{"compound": "Bi2O2Se", "space_group": "I4/mmm", "system": "+3% biaxial strain in the (100) plane", "measured": "unstrained Bi2O2Se (I4/mmm): volume = 18.49 Å³/atom (diffraction)", "method": "HISS", "volume [Å³/atom]": 19}
{"compound": "MgSn3S2Se2", "space_group": "R3m", "method": "r2SCAN meta-GGA", "remark": "without LO-TO splitting", "highest zone-center phonon frequency [cm-1]": 260}
{"compound": "HfSi2GeO8", "space_group": "Cmm2", "method": "MACE-MPA-0 (machine-learned potential)", "shear modulus (Hill average) [GPa]": 150.7, "Young's modulus (Hill average) [GPa]": 374.1, "Poisson's ratio (Hill average)": 0.242, "longitudinal speed of sound in a polycrystal [km/s]": 8.347, "transverse speed of sound in a polycrystal [km/s]": 4.872, "elastic Debye temperature [K]": 759.9}
{"compound": "Ag2In4Ni2Bi3Sb", "space_group": "C2", "method": "r2SCAN meta-GGA", "density of states within about 0.4 eV of the Fermi level [states/eV per atom]": 0.452}
{"compound": "TaWGeSi3", "space_group": "P4mm", "system": "+1.6% biaxial strain in (100), no Poisson relaxation", "method": "r2SCAN meta-GGA", "density of states within about 0.2 eV of the Fermi level [states/eV per atom]": 0.225, "energy relative to the unstrained cell [meV/atom]": 10.62, "mean in-plane stress, positive in tension [GPa]": 7.199}
{"compound": "MoSi", "space_group": "Pm-3m", "method": "PET-OMat-S (machine-learned potential)", "volume [Å³/atom]": 14}
{"compound": "Sr2LuBiO6", "space_group": "Fm-3m", "method": "SevenNet-l3i5+D3(BJ) (machine-learned potential)", "remark": "doubtful: the cell is unstable against strain in DFT", "shear modulus (Hill average) [GPa]": 69.29, "Young's modulus (Hill average) [GPa]": 176.9, "elastic constant C11 [GPa]": 264.2, "elastic constant C12 [GPa]": 65.46, "elastic constant C44 [GPa]": 54.25, "Poisson's ratio (Hill average)": 0.276}
{"compound": "K2RbErI6", "space_group": "R3", "method": "DFT (PBEsol)", "density [g/cm³]": 3.822, "mean distance to the nearest neighbour [Å]": 3.151, "lattice constant a [Å]": 8.564, "lattice constant c [Å]": 22.42, "mean distance from the Er site to its 6 nearest neighbours [Å]": 3.005}
{"compound": "HfTa3CN3", "space_group": "Pm-3m", "method": "r2SCAN+rVV10", "remark": "doubtful: it includes the strain energy of another functional's geometry", "formation energy [eV/atom]": -1.2}
{"compound": "B4AlSb3As2", "space_group": "Imm2", "system": "+0.75% uniaxial strain along [001]", "method": "HSE06 hybrid DFT", "density of states within about 0.2 eV of the Fermi level [states/eV per atom]": 0.035, "energy relative to the unstrained cell [meV/atom]": 0.402, "uniaxial stress, positive in tension [GPa]": 1.066}
{"compound": "TlSbTeO6", "space_group": "P312", "system": "ε_biax = -2% in the (0001) plane", "method": "DFT (PBEsol)", "lowest optical phonon at the zone centre (negative if imaginary) [cm⁻¹]": 46.21, "mean electronic relative permittivity": 3.804, "long-wavelength refractive index (mean over directions)": 1.950, "birefringence (extraordinary less ordinary index)": -0.051}
{"compound": "MgPb2SSe2", "space_group": "P3m1", "method": "HSE06 hybrid DFT", "calculated smallest direct gap [eV]": 1.201}
{"compound": "NbPdGe", "space_group": "I4/mmm", "method": "r2SCAN meta-GGA", "resistivity times mean free path, ρλ (along c) [10⁻¹⁶ Ω m²]": 24.98}
{"compound": "Ag4SnSb", "space_group": "P4/mmm", "system": "ε_biax = +1.5% in the (110) plane", "method": "r2SCAN meta-GGA", "strain normal to the (110) plane [%]": -2.122}
{"compound": "Mn3Sn", "space_group": "Pm-3m", "method": "DFT (PBEsol)", "remark": "not the ground state", "net magnetic moment [μB/atom]": 1.5}
{"compound": "titanium monosilicide", "space_group": "Cmcm", "measured": "TiSi (Pnma): Young's modulus = 214.84 GPa", "method": "PET-OMAD-S (machine-learned potential)", "shear modulus (Hill average) [GPa]": 86.94, "Young's modulus (Hill average) [GPa]": 217.0, "Poisson's ratio (Hill average)": 0.248, "longitudinal speed of sound in a polycrystal [km/s]": 7.732, "transverse speed of sound in a polycrystal [km/s]": 4.475, "elastic Debye temperature [K]": 606.1}
{"compound": "VCrC", "space_group": "P3m1", "method": "HSE06 hybrid DFT", "bulk modulus [GPa]": 276}
{"compound": "Ti2Pt2GeSi", "space_group": "R3m", "system": "ε_biax = -3% in the (0001) plane", "method": "DFT (PBEsol)", "remark": "doubtful", "static dielectric constant": 23}
{"compound": "GaAl3N4", "space_group": "R3m", "system": "ε_biax = +1% in the (0001) plane", "measured": "Al0.75Ga0.25N (alloy, wurtzite, P63mc): band gap = 5.25 eV (film, 300 K, deep-UV photoluminescence)", "method": "GW (G0W0@PBE)", "calculated smallest direct gap [eV]": 4.460}
{"compound": "Hf2GeS4Se2", "space_group": "Cm", "method": "SevenNet-0+D3(BJ) (machine-learned potential)", "volume [Å³/atom]": 22}
{"compound": "VGeO4", "space_group": "I-4", "system": "uniaxial [001] strain of -1%", "method": "HISS", "volume [Å³/atom]": 19}
{"compound": "BaGaAlSe4", "space_group": "P4/nbm", "system": "-0.75% biaxial strain in the (001) plane", "method": "HSE06 hybrid DFT", "calculated band gap [eV]": 2.8}
{"compound": "RbLiZnSe2", "space_group": "I-4m2", "method": "DFT (PBEsol)", "volume [Å³/atom]": 24}
{"compound": "HfGaAl", "space_group": "P4/nmm", "method": "HSE06 hybrid DFT", "remark": "doubtful: it includes the strain energy of another functional's geometry", "formation energy [eV/atom]": -0.4}